Computed values

barium monoxide (BaO) (space group P4/nmm, no. 129), constrained to the PbO lattice
functional: optB88-vdW
electron effective mass m*: 0.38 m₀
measured: unstrained BaO (phase not stated): electron mass 0.59 m_e (600 K, Hall mobility)

ordered CdS0.5Se0.5 (space group P-4m2, no. 115), +3% (001) biaxial strain
functional: PET-OMat-S (machine-learned potential)
volume: 28.4 A^3/atom

matlockite-type CaClF
functional: optB88-vdW
remark: doubtful
hole eff. mass (directional harmonic avg.): 5.082 m₀

CsCl-type YZn
functional: DFT-r2SCAN
ΔEf: -0.41 eV atom⁻¹
measured: formation enthalpy -89.7 kJ/mol (give or take 0.023, extrapolated from higher temperatures, at 298 K, from the vapour pressure of zinc)